First-principles data

## Sn2Ag4MgSr (#166)
WC results
density of states within about 0.2 eV of the Fermi energy: 0.286 states/eV per atom

## MoTiSe4 (#8)
r²SCAN-L results
density of states within about 0.2 eV of the Fermi energy: 0.602 states/eV per atom

## Ga2Hf4GeC (#164), cell parameters taken from Ti4Ga2GeC
rMS-RPBEl results
density of states within about 0.2 eV of the Fermi energy: 0.482 states/eV per atom

## MoLiPO (#51)
vdW-DF2 results
density of states within about 0.2 eV of the Fermi energy: 0.651 states/eV per atom

## Pb4Ni3 (#12), cell parameters taken from Ni3Sn4
LDA results
density of states within about 0.2 eV of the Fermi energy: 0.486 states/eV per atom

## Rh3MnSc2 (#65)
MS-B86bl results
density of states within about 0.2 eV of the Fermi energy: 0.310 states/eV per atom
spin polarisation in the vicinity of the Fermi level: 26.69 %
maximum atom-resolved spin moment: 3.923 Bohr magnetons

## Pt7Ti (#139), biaxial ε∥ = +0.5%, (001) plane
PBEsol results
density of states within about 0.2 eV of the Fermi energy: 0.917 states/eV per atom
E_strain: 0.544 meV per atom
direction-averaged in-plane stress σip (positive for tension): 1.724 GPa

## AgAuNiIn (P3m1)
r2SCAN results
density of states within about 0.2 eV of the Fermi energy: 0.503 states/eV per atom
average band velocity magnitude at EF: 5.878 10⁵ m/s

## Ni2Rh4Ti2B (#139), +2% strain along the [110] axis, no transverse cell relaxation
HSE06 results
density of states within about 0.2 eV of the Fermi energy: 0.487 states/eV per atom
E_strain: 5.149 meV per atom
stress along the uniaxial loading direction (positive for tension): 6.507 GPa

## FeRuBi2O6 (#123)
OFR2 results
density of states within about 0.2 eV of the Fermi energy: 0.374 states/eV per atom
spin polarisation in the vicinity of the Fermi level: -53.24 %
maximum atom-resolved spin moment: 3.614 Bohr magnetons

## Sn4Se5 (#87)
PBEsol results
density of states within about 0.2 eV of the Fermi energy: 0.497 states/eV per atom

## Ge2PbC2 (#46)
TM results
density of states within about 0.2 eV of the Fermi energy: 0.349 states/eV per atom

## VCo3 (Pm-3m)
LDA results
density of states within about 0.2 eV of the Fermi energy: 0.926 states/eV per atom
average band velocity magnitude at EF: 2.715 10⁵ m/s

## Ge3S2Te4 (#156), biaxial ε∥ = -1%, (0001) plane
r²SCAN+rVV10 results
density of states within about 0.2 eV of the Fermi energy: 0.639 states/eV per atom
E_strain: 1.842 meV per atom
direction-averaged in-plane stress σip (positive for tension): -1.112 GPa

## Cu3TeO3F3 (#146)
PBEsol results
density of states within about 0.2 eV of the Fermi energy: 0.539 states/eV per atom
spin polarisation in the vicinity of the Fermi level: -78.33 %
maximum atom-resolved spin moment: 0.575 Bohr magnetons

## Sn2TiSc3N2 (#156), biaxial ε∥ = -0.8%, (0001) plane
LDA results
density of states within about 0.2 eV of the Fermi energy: 0.392 states/eV per atom

## Ni5Zn (#65)
MS-B86bl results
density of states within about 0.2 eV of the Fermi energy: 0.899 states/eV per atom
spin polarisation in the vicinity of the Fermi level: -55.28 %
maximum atom-resolved spin moment: 0.550 Bohr magnetons

## VZr2Sb (#123), cell parameters taken from Zr2NbSb
PBEsol results
density of states within about 0.2 eV of the Fermi energy: 0.827 states/eV per atom
average band velocity magnitude at EF: 2.945 10⁵ m/s

## Heusler SnCo2Ti
LDA results
density of states within about 0.2 eV of the Fermi energy: 0.834 states/eV per atom
average band velocity magnitude at EF: 1.945 10⁵ m/s
spin polarisation in the vicinity of the Fermi level: -15.23 %
maximum atom-resolved spin moment: 0.825 Bohr magnetons
experimental value: ordered moment 1.03 μB (for Co, Moment per Co)

## SnAl (#187), cell parameters taken from InSn
HSE06 results
density of states within about 0.2 eV of the Fermi energy: 0.374 states/eV per atom

## In4SrGe3 (#123)
PBEsol results
density of states within about 0.2 eV of the Fermi energy: 0.445 states/eV per atom

## Sc4NO3 (Pm-3m)
r²SCAN+rVV10 results
density of states within about 0.2 eV of the Fermi energy: 0.333 states/eV per atom

## Nb4GaC2As (P-6m2)
PBEsol results
density of states within about 0.2 eV of the Fermi energy: 0.349 states/eV per atom

## Pb2CrWO6 (Fm-3m), -0.8% uniaxial strain along [110]
r2SCAN results
density of states within about 0.2 eV of the Fermi energy: 0.221 states/eV per atom
spin polarisation in the vicinity of the Fermi level: -99.93 %
maximum atom-resolved spin moment: 2.577 Bohr magnetons
E_strain: 0.555 meV per atom
stress along the uniaxial loading direction (positive for tension): -1.647 GPa